First-principles data

| Formula | Space group | Case | Theory | Remark | Cell volume per atom [Å^3/atom] | observed |
|---|---|---|---|---|---|---|
| InZn2Sb2 | I4/mmm, #139 | - | WC | - | 23.6 | - |
| CoSnO3 (cobalt metastannate) | R-3, #148 | -1% uniaxial strain along [0001] | rigid-ion Morse (force field) | - | 11.4 | - |
| Ga5P2AsSb2 | I-4m2 | - | revTPSS | - | 24.0 | - |
| Hg4Sn4Te3Se5 | Cmm2, #35 | - | rev-vdW-DF2 | - | 30.2 | - |
| W5TaTi2 | P4_2/mmc, #131 | - | DFT (PBEsol) | - | 15.7 | - |
| Cd2Hg2STe3 | P3m1 | +1% biaxial strain in the (0001) plane | r2SCAN meta-GGA | - | 33.3 | - |
| CdYAsO | P4/nmm, #129 | - | MACE-MPA-0 (machine-learned potential) | - | 19.1 | - |
| V2SnS5Te | P3m1, #156 | +0.5% biaxial strain in the (0001) plane | rev-vdW-DF2 | - | 20.0 | - |
| Zn2Mg2S3Se | R-3m, #166 | - | DFT (PBEsol) | - | 17.2 | - |
| Zr5Ru4In | P4/mmm | -1.2% uniaxial strain along [100] | PET-OMAD-S (machine-learned potential) | - | 17.8 | - |
| CS2 (carbon disulphide) | Pnma, #62 | - | rev-vdW-DF2 | - | 25.3 | - |
| Sr2CaPBi | P4/mmm, #123 | at 1.5 GPa | SOGGA | - | 33.3 | - |
| PbCuHf | Pnma, #62 | - | MACE-MPA-0 (machine-learned potential) | doubtful: it relaxed to a cell whose proportions differ from the given one's by over 8% | 19.8 | - |
| ReTa2S6 | Cm, #8 | - | rVV10 | - | 19.1 | - |
| Ni8CuAu3 | P-6m2 | - | DFT (PBEsol) | - | 12.4 | - |
| chromium gallium carbide MAX phase | P6_3/mmc, #194 | +3% uniaxial strain along [0001] | TM | - | 10.9 | - |
| Ag2Ge3 | P6_3/mmc, #194 | - | DFT (PBEsol) | - | 19.5 | - |
| Mg6BiSbN | F-43m | - | PET-OMat-S (machine-learned potential) | - | 20.4 | - |
| C18H14O2S2 | P-1, #2 | at 1 GPa | r2SCAN+D3(BJ) | - | 9.5 | C18H14O2S2 (P-1) at ambient pressure: volume = 10.94 Å³/atom (293 K, diffraction) |
| Fe4MoTa | P-3m1, #164 | +2.4% biaxial strain in the (0001) plane | EAM (force field) | - | 13.4 | - |
| SnSe2 (tin(IV) selenide) | R-3m, #166 | +2% uniaxial strain along [11-20] | r2SCAN+D3(BJ) | - | 27.0 | unstrained SnSe2 (P-3m1): volume = 25.64 Å³/atom (diffraction) |
| Ba2EuSb2 | P-3m1 | - | r2SCAN meta-GGA | - | 42.3 | - |
| Pb2SrAs2 | P-3m1, #164 | - | PBE0 | - | 31.1 | - |
| ZnCdSe4 | P21/c | - | HSE06 hybrid DFT | - | 22.8 | - |